compound  symmetry  case  method  remark  result  measured
Bi₄MgO₈  P-1  -1% biaxial strain in the (001) plane  r2SCAN  -  volume 15 Å³/atom  -
Ga₂BP₃  I-4m2  -  AM05  -  mean electron effective mass 0.33 m_e  -
beta-BeO  -  +2.4% biaxial strain in the (001) plane, other dimensions held  r2SCAN  -  energy relative to the unstrained cell 11.21 meV/atom; mean in-plane stress, positive in tension 10.61 GPa  -
Cd₃Sn₂STe₄  R3m  -  r2SCAN  -  formation energy -0.4 eV/atom  -
VNa₂KO₄  I-42m  -  r2SCAN  -  formation energy -2.4 eV/atom  -
In₆P₄SbAs  Cm  +3% biaxial strain in the (010) plane, other dimensions held  HSE06  -  calculated band gap 0.0 eV  -
Ni₃IrRu₅  P31m  -  r2SCAN+rVV10  -  formation energy 0.1 eV/atom  -
ZrNi3Si2  P6/mmm  -  PBEsol  without LO-TO splitting  highest zone-center phonon frequency 454 cm-1  -
TiAgAl5  P4/mmm  -  BLYP  -  density of states within about 0.2 eV of the Fermi level 0.406 states/eV per atom  -
α-PbO2-type GeO₂  -  -1.5% biaxial strain in the (001) plane  PBEsol  -  static dielectric constant 13  unstrained GeO2 (P42/mnm): static permittivity = 14.5 (single crystal, in the basal plane, infrared reflectance)
Bi2S2Te  C2/m  +1.5% uniaxial strain along [100]  rVV10  doubtful: it relaxed to a cell whose proportions differ from the given one's by over 8%  energy relative to the unstrained cell 1.072 meV/atom; uniaxial stress, positive in tension 0.778 GPa  -
Zn₃SnSe₂Te₂  Amm2  -  PBEsol  doubtful  static dielectric constant 19  -
Ag₂ZnPt  P-6m2  -  PBEsol  -  bulk modulus 154 GPa  -
AuCuK₂O₄  Amm2  -  PBEsol  -  bulk modulus 36 GPa  -
Sr₂AsCl  R-3m  +3% biaxial strain in the (0001) plane, other dimensions held  PBEsol  doubtful  static dielectric constant 19  -
TlRbSe  R3m  -  MGGAC  -  mean electron effective mass 0.44 m_e  -
Al₂ZnHf₃  P4/mmm  -  PBEsol  -  bulk modulus 118 GPa  -
Sn₂Mg₂P₃As  C2  +0.75% biaxial strain in the (001) plane  PET-MAD-S 1.6 (machine-learned potential)  -  volume 26 Å³/atom  -
ZrGeO₄  Cmmm  -  SG4  -  bulk modulus 217 GPa  ZrGeO4 (I41/a): bulk modulus = 238 GPa (high-pressure angle-dispersive powder X-ray diffraction)
Hf3AuAl3Si2  P-62m  -  HISS  -  calculated band gap 0.0 eV  -
Mo₂SSeTe₂  R3m  -2.4% biaxial strain in the (0001) plane  r2SCAN+rVV10+SOC  -  calculated band gap 0.7 eV  -
W3Si4  I4/mmm  -  PET-OMat-S (machine-learned potential)  -  lowest optical phonon at the zone centre (negative if imaginary) 116.3 cm⁻¹  -
In₂Na₂S₃Te  C2  -  PBEsol  -  mean electron effective mass 0.24 m_e  -
Y3ZnAl2  P4/mmm  -  SG4  -  volume 22 Å³/atom  -